Computed values

PET-OMat-S (machine-learned potential) run on hexagonal Cs3NbAl2C3 (cesium niobium aluminum carbide) in P-62m finished: cell volume per atom = 22.7 Å³/atom
DFT (PBE) run on monoclinic PdNiSi2 (palladium nickel silicide) in P21/m, (001) surface plane, 5.8 Å thick finished: calculated band gap E_g = 0.00 eV
rev-vdW-DF2 run on monoclinic Hf2TiSe6 (hafnium titanium selenide) in C2/m, neutral selenium-site vacancy (next to 1 Hf and 2 Ti), pure-element reservoirs, 27-atom supercell finished: energy of formation = 2.46 eV
DFT (PBEsol) run on tetragonal CuO (copper oxide) in P42/mmc, (101) surface plane, 7.6 Å thick finished: ⟨d_NN⟩ = 1.856 Å, separation of the film's two opposite outermost atomic planes = 6.055 Å, separation of the closest pair of atoms = 1.819 Å
DFT-LDA run on 2H-SnS2, 2D sheet, 4-layer finished: IP = 6.70 eV; vs measured: SnS2 (P-3m1): ionisation energy 6.54 eV
DFT-LDA run on monoclinic ZrGeSi4N8 in Pm finished: CBM effective mass = 0.81 m_0
DFT (PBEsol) run on cubic TiSrO3 in Pm-3m, vanadium substitutional on titanium, V doping level: 12.5% finished: calculated largest eigenvalue gap in the neighborhood of the Fermi level = 1.442 eV, calculated energy gap between occupied and unoccupied states = 0.000 eV; vs measured: undoped TiSrO3 (Pm-3m): band gap 3.2 eV (298 K)
DFT (PBEsol) run on trigonal PbGe2Si9C12 in P3m1 finished: CBM effective mass = 0.46 m_0
DFT (PBE) run on trigonal Ag-In compound Ag5In3 in P-3m1, zinc substitutional on silver (site 2 of 3), 1 out of 20 finished: a = 3.100 Å, lattice constant c = 20.21 Å, mean distance between the dopant and its 12 nearest neighbours = 2.974 Å, relative change in volume per atom = -0.586 %
r2SCAN meta-GGA run on AlB2-type Al2Th, neutral thorium self-interstitial, 36-atom host supercell finished: maximum host-atom displacement Δr_max = 0.895 Å
DFT (PBE) run on tetragonal Zr-Ga compound ZrGa3 in I4/mmm finished: cell volume per atom = 17.6 Å³/atom; vs measured: volume 17.21 Å³/atom (diffraction)
mBJ run on rhombohedral BeSiP2 in R3m, neutral beryllium-site vacancy, 52-atom host supercell finished: max. atomic spin moment m_s = 0.000 μB
DFT (PBE) run on trigonal GaAl3In2N6 (gallium aluminum indium nitride) in P3m1, zinc substitutional on gallium, 1 out of 4 finished: calculated largest eigenvalue gap in the neighborhood of the Fermi level = 1.091 eV, calculated energy gap between occupied and unoccupied states = 0.000 eV
DFT (PBE) run on rhombohedral Mg2CaP2O8 in R3m finished: formation energy per atom = -2.47 eV atom⁻¹
DFT (PBEsol) run on Rh-Co compound RhCo, slab model of the (001) surface, thickness ≈ 8 Å, indexed as {10-11} in the underlying hexagonal cell, Ru substituted for the outermost Co finished: density of states within about 0.2 eV of the Fermi energy = 1.534 states/eV per atom, electron spin polarization in an energy window around E_F = -0.02 %, max. atomic spin moment m_s = 1.383 μB
DFT (PBE) run on (100)-oriented monoclinic Ni-Fe compound NiFe surface in C2/m, 4.1 Å thick finished: electron work function = 4.76 eV